Calculated properties

| formula | space group | system | experiment | functional | remark | result |
|---|---|---|---|---|---|---|
| Lu2GeO5 | #15 | - | - | r2SCAN meta-GGA | - | total (electronic + ionic) dielectric constant 11.7 |
| CsPd2F5 | #74 | - | - | r2SCAN meta-GGA | - | distance to the convex hull 0.0 meV/atom; E_coh 3.54 eV/atom; ρ_calc 5.32 g/cc |
| Ba3CaNb2O9 | #164 | negative charge carriers (e⁻) | - | HSE06+SOC | - | Seebeck coefficient S at T = 600 K and doping concentration 1e+18 cm⁻³ -703 uV/K; Seebeck coefficient S at T = 600 K and doping concentration 1e+19 cm⁻³ -506 uV/K; Seebeck coefficient S at T = 600 K and doping concentration 1e+20 cm⁻³ -317 uV/K; Seebeck coefficient S at T = 600 K and doping concentration 1e+21 cm⁻³ -148 uV/K |
| cubic RuTe2 | - | at 300 K | - | r2SCAN meta-GGA | - | lattice thermal conductivity 17 W/m-K; isotope-pure lattice thermal conductivity (LTC) 19 W/m-K; lattice thermal conductivity at a grain size of 100 nm 9.8 W/m-K; lattice thermal diffusivity 9.6 mm²/s; volumetric heat capacity at constant volume 1.76 MJ/(m³ K); heat-capacity-weighted relative anharmonic linewidth (% of phonon frequency) 0.21 |
| Sr5(AsO4)3F apatite | - | hole transport | - | r2SCAN+SOC | The holes are so heavy that they may hop rather than move in bands, which the calculation assumes | Seebeck coefficient S at room temperature and doping concentration 1e+18 cm⁻³ 744 uV/K; Seebeck coefficient S at room temperature and doping concentration 1e+19 cm⁻³ 545 uV/K; Seebeck coefficient S at room temperature and doping concentration 1e+20 cm⁻³ 348 uV/K; Seebeck coefficient S at room temperature and doping concentration 1e+21 cm⁻³ 159 uV/K |
| LuBiO3 | #62 | - | - | r2SCAN meta-GGA | - | wavenumber of the most intense Raman band 395 cm^-1; Raman peak area percent (strongest line) 25; Raman efficiency dS/dΩ of the most intense line 580 ×10⁻⁹ per cm per sr; summed Raman efficiency ΣS_i (all peaks) 2300 ×10⁻⁹ per cm per sr; average ion-clamped dielectric constant 5.32 |
| Ca6Mg2O | #225 | - | - | r2SCAN meta-GGA | - | phonon energy at 50% accumulation of the 77 K electrical resistivity 12 meV |
| DyWO4Cl | C2/m | - | - | r2SCAN meta-GGA | - | wavenumber of the highest-lying longitudinal polar phonon 1008 cm^-1 |
| CsNdO2 | #194 | - | volume = 20.03 Å³/atom (diffraction) | r2SCAN meta-GGA | - | V/N 20.3 Å3/atom |
| InPS4 | I-4 | at 300 K | - | r2SCAN meta-GGA | - | frequency below which phonons contribute 50% of κL 41 cm^-1; frequency below which phonons contribute 90% of κL 64 cm^-1 |
| Mn2FeWO6 | #1 | - | - | r2SCAN+U | - | mean onsite force constant of the manganese atoms 139 N/m; mean onsite force constant of the iron atoms 146 N/m; mean onsite force constant of the tungsten atoms 584 N/m; mean onsite force constant of the oxygen atoms 200 N/m |
| Li2Si2O5 | #60 | - | volume = 11.06 Å³/atom (diffraction) | r2SCAN meta-GGA | - | V/N 11.0 Å3/atom |